[HSE06 hybrid DFT] lithium oxide (Li2O) (Pnma), uniaxial strain ∥ [100]: +1.6%, transverse dimensions constant: mean distance to the nearest neighbour = 1.942 Å, shortest distance from O to its first shell of neighbours = 1.938 Å, longest distance from O to its first shell of neighbours = 2.084 Å
[r2SCAN meta-GGA] LaAgZn2 intermetallic (R3m): density of states within about 0.2 eV of the Fermi level = 0.813 states/eV per atom, mean Fermi velocity = 3.766 10⁵ m/s, Drude plasma energy (mean over directions) = 4.493 eV, Drude plasma energy (in the basal plane) = 5.164 eV, Drude plasma energy (along c) = 2.691 eV, resistivity times mean free path, ρλ (mean over directions) = 12.83 10⁻¹⁶ Ω m²
[PET-OMat-S (machine-learned potential)] NiMoO3 (R-3), +2% biaxial strain in the (0001) plane, other dimensions held (remark: doubtful: it relaxed to a cell whose proportions differ from the given one's by over 8%; without LO-TO splitting): highest zone-center phonon frequency = 595 cm-1
[DFT (PBEsol)] CsLaIn2I6 (R3) (remark: without LO-TO splitting): highest zone-center phonon frequency = 130 cm-1
[HSEsol] rubidium copper hafnium sulfide (Rb2Cu2HfS4) (C222), [001] axis strained uniaxially by -1.5% (remark: without LO-TO splitting): highest zone-center phonon frequency = 396 cm-1
[r2SCAN meta-GGA] CdZn3Se3Te (Cm): hole mass (harmonic mean over directions) = 0.320 m_e, highest zone-centre vibration of the computed cell = 200.2 cm⁻¹
[r2SCAN meta-GGA] Cs4KClI4 (Immm): volume = 53 Å³/atom
[r2SCAN meta-GGA] hafnium tungsten titanium silicide (HfW2TiSi4) (Pm) (remark: doubtful): electron-phonon coupling constant λ = 0.202, electrons' mean free path at 300 K = 8.645 nm
[evGW@r2SCAN] scandium indium nitride (Sc2InN3) (P-3m1): theoretical band gap = 2.5 eV
[r2SCAN meta-GGA] K4Ca2Cd2BiSb3 (Fmm2) (remark: doubtful): hole mass (harmonic mean over directions) = 0.350 m_e
[r2SCAN+rVV10] molybdenum tantalum tin selenide (MoTaSnSe6) (P3m1): lowest optical phonon at the zone centre (negative if imaginary) = 19.97 cm⁻¹
[GFN1-xTB (tight binding)] w-InN, [11-20] axis strained uniaxially by -1.6%: energy relative to the unstrained cell = 1.160 meV/atom, uniaxial stress, positive in tension = -1.333 GPa
[HSE06 hybrid DFT] In2AlNP2 (I-4m2): volume = 20 Å³/atom
[r2SCAN meta-GGA] Ga7Al intermetallic (P-6m2): density of states within about 0.2 eV of the Fermi level = 0.382 states/eV per atom
[PBEsol+DMFT] Nb2Si (I4/mcm), on the lattice of Zr2Si: largest lasting moment of a d shell in the paramagnet = 0.103 μB, largest instantaneous moment of a d shell = 1.763 μB, mass enhancement of the quasiparticles = 1.134
[HSE06 hybrid DFT] cubic KBH4 (F-43m): volume = 12 Å³/atom; vs observed: KBH4 (P42/nmc): volume 12.01 Å³/atom (diffraction)
[r2SCAN+SOC] hexagonal WC (P-6m2), +3% (11-20) biaxial strain: density of states within about 0.2 eV of the Fermi level = 0.119 states/eV per atom, energy relative to the unstrained cell = 51.46 meV/atom, mean in-plane stress, positive in tension = 25.32 GPa
[MACE-MPA-0 (machine-learned potential)] iridium boride (IrB) (P63/mmc): volume = 11 Å³/atom
[r2SCAN+rVV10] Ni2CuAl intermetallic (Pmmm): density of states within about 0.2 eV of the Fermi level = 0.340 states/eV per atom, mean Fermi velocity = 5.475 10⁵ m/s
[r2SCAN meta-GGA] KNaCdSnS4 (I-4): mean electron effective mass = 0.32 m_e
[B3PW91] indium aluminum antimonide (InAlSb2) (R3m), -1.5% (0001) biaxial strain: theoretical smallest direct gap = 1.410 eV
[PET-MAD-S 1.6 (machine-learned potential)] Ca4TeO3 (Pm-3m) (remark: doubtful: the cell and its end members may not have kept one structure): energy of mixing from CaO and CaTe in the Fm-3m structure = 704.1 meV/atom
[DFT-LDA] gamma-GaSe (remark: without LO-TO splitting): highest zone-center phonon frequency = 312 cm-1; vs observed: highest zone-centre phonon 307.4 cm⁻¹ (γ, single crystal, 298 K, A1 mode, Raman scattering)
[r2SCAN meta-GGA] Sr2LuSbO6 (C2/m): static dielectric constant = 18; vs observed: Sr2LuSbO6 (cubic): static permittivity 11.3 (at 1 MHz)
[r2SCAN+D3(BJ)] GaBNAs (Amm2): mean electron effective mass = 0.58 m_e
[HSE06 hybrid DFT] Ta2ZrMoP4 (P3m1): formation energy = -1.1 eV/atom
[rVV10] Sn2PbGeSe2Te2 (Pm): volume = 31 Å³/atom
[DFT-LDA] CoNi3Cu2 intermetallic (P3m1): density of states within about 0.2 eV of the Fermi level = 1.022 states/eV per atom, spin polarisation near the Fermi level = -60.84 %, largest spin moment on one atom = 1.601 μB
[r2SCAN meta-GGA] NbMoN (P4/nmm), -1% biaxial strain in the (001) plane: density of states within about 0.2 eV of the Fermi level = 0.277 states/eV per atom, energy relative to the unstrained cell = 5.368 meV/atom, mean in-plane stress, positive in tension = -6.902 GPa
[r2SCAN meta-GGA] ZrTi2Ni3Si3 (P3m1), -1.5% biaxial strain in the (0001) plane (remark: doubtful): static dielectric constant = 25
[DFT (PBEsol)] iron rhodium fluoride (FeRhF6) (R-3): density = 4.572 g/cm³, mean distance to the nearest neighbour = 1.945 Å, lattice constant a = 5.044 Å, lattice constant c = 13.49 Å, mean distance from the Fe site to its 6 nearest neighbours = 1.942 Å
[DFT (PBEsol)] Ta2AuAl intermetallic (P4/mmm): density of states within about 0.2 eV of the Fermi level = 0.532 states/eV per atom, mean Fermi velocity = 4.198 10⁵ m/s, shear modulus (Hill average) = 78.37 GPa, Young's modulus (Hill average) = 206.8 GPa, elastic constant C11 = 340.0 GPa, elastic constant C12 = 90.29 GPa